Computed values

Within B1WC, chalcopyrite CdGeAs2 (remark: doubtful: the run may have ended in a false, metastable or unconverged electronic or spin state) is found to have a theoretical energy gap of 0.21 eV. In experiments on it, the band gap is 0.53 eV.

Within r2SCAN, rhombohedral Li2B [R-3m] (with the lattice vectors of Mg2B) is found to have a bulk resistivity × MFP, c direction of 32.06 10⁻¹⁶ Ω m².

rhombohedral Al2AsBi [R3m] was studied in PET-OMat-S (machine-learned potential), where its mean atomic volume equals 28.3 Å³/atom.

Within PET-OMat-S (machine-learned potential), rhombohedral Ag2Ni3In [R-3m] (remark: without LO-TO splitting) is found to have a highest-frequency Γ mode without LO–TO splitting of 316 cm^-1.

Ca4PCl5 [C2/m] was studied in PBEsol, where its first-shell ⟨d⟩ at the Cl site equals 2.800 Å.

orthorhombic Mg2Zn2STeSe2 [Pmm2] was studied in r2SCAN, where its frequency of the highest optical mode at Γ in the computed cell equals 343.1 cm^-1 and its energy of mixing ΔE_mix (reference states: Mg2Zn2STe3 and Mg2Zn2SSe3, both in space group Pmm2) equals 10.61 meV per atom.

Within vdW-DF2, hexagonal Mg3BN3 [P63/mmc] ((11-20) plane strained biaxially by +1%) is found to have a total energy per atom referenced to zero strain of 1.456 meV per atom and a half-trace of the in-plane stress tensor (compression negative) of 1.904 GPa.

Within HSE06, tetragonal ZnHg4Se5 [I-4] is found to have a theoretical energy gap of 0.24 eV.

Na2Li2SSe [P4mm] was studied in PBEsol, where its bulk modulus equals 34 GPa.

trigonal HfV2SiC4 [P3m1] was studied in HSE12 (remark: without LO-TO splitting), where its highest-frequency Γ mode without LO–TO splitting equals 739 cm^-1.

Within optB86b-vdW, cubic YAuAgMg [F-43m] is found to have a mean atomic volume of 20.5 Å³/atom.

trigonal VTaCSe2 [P3m1] ((11-20) plane strained biaxially by -0.75%) was studied in HSE06+D3(BJ), where its minimum optical phonon frequency ω_min at the Γ point (imaginary modes negative) equals 118.8 cm^-1.